Simulation summary

crystal & space group & system & functional & result & expt. \\
\hline
S1 Zn1 & P3m1, no. 156 & - & PET-OMAD-S+D3(BJ) (machine-learned potential) & volume per atom 19 A^3/atom & S1 Zn1 (16-layer polytype, P63mc): volume 19.78 Å³/atom (diffraction) \\
2H-AgAlO₂ & - & - & HSE & calculated energy band gap 2.9 eV & AgAlO2 (Pna21): band gap 2.95 eV (powder) \\
ordered Zr₃ZnAl₀.₅In₁.₅ & I4mm, no. 107 & - & r²SCAN & density 7.161 g/cm³; mean nearest-neighbour (NN) spacing 2.975 Å; a-axis length 4.386 Å; c-axis length 25.30 Å; average Zr-site bond length (12 nearest neighbors) 3.064 Å & - \\
Ni1 Rb1 Se2 & I-4m2, no. 119 & - & GGA-PBEsol & electronic DOS in a window of about ±0.2 eV centered on the Fermi energy 0.716 states/eV per atom; average Fermi velocity 3.870 10⁵ m/s; polycrystalline shear modulus in the Voigt-Reuss-Hill approximation 22.31 GPa; Young's modulus E in the Hill approximation 55.23 GPa; C11 87.93 GPa; C12 11.73 GPa & - \\
ordered LiMg₀.₅Hg₀.₅As & P-4m2, no. 115 & - & SOGGA & frequency of the lowest Γ-point optical mode (negative values denote imaginary frequencies) 61.47 cm⁻¹ & - \\
Ca1 F6 Hg1 Mg1 & Imm2, no. 44 & - & GGA-PBEsol & CBM effective mass 0.57 mₑ & - \\
Mg1 S1 Sc2 Se1 Te2 & P1, no. 1 & cell parameters taken from MgIn₂SeSTe₂ & r²SCAN & low-frequency dielectric constant 8 & - \\
TiNb2Cr & P4/mmm & - & HSE & volume per atom 16 A^3/atom & - \\
WSe3 & Im-3 & -1% biaxial strain in the (001) plane & r²SCAN & strain energy 2.666 meV/atom; ⟨σ_∥⟩ (tension positive) -1.953 GPa & - \\
ordered Sn₀.₆Si₀.₄ & Imm2, no. 44 & uniaxial strain ε = +0.5% along [010] & HSE12s & volume per atom 29 A^3/atom & - \\
Ag1 Cu1 & P4/nmm, no. 129 & - & r²SCAN & a-axis length 2.821 Å; c-axis length 7.225 Å; density 9.901 g/cm³; mean nearest-neighbour (NN) spacing 2.583 Å & Ag1 Cu1 (amorphous): density 9.75 g/cm³ (metallic glass) \\
Cu3 Ti4 W1 & P4/mmm, no. 123 & - & r²SCAN & density 7.928 g/cm³; mean nearest-neighbour (NN) spacing 2.674 Å; a-axis length 3.130 Å; c-axis length 12.10 Å; average Cu-site bond length (14 nearest neighbors) 2.856 Å & - \\
GeSn2Se6 & C2/m & - & rVV10 & volume per atom 26 A^3/atom & - \\
Au1 Mg1 Pt1 Rh1 & Pmmm, no. 47 & - & HSE & E_f -0.4 eV atom⁻¹ & - \\
ordered Ga₀.₂Al₀.₈P₀.₄As₀.₆ & R3m, no. 160 & - & r²SCAN & volume per atom 22 A^3/atom & - \\
Fe6Co3Si2Ge & C2/m & - & r²SCAN & volume per atom 12 A^3/atom & - \\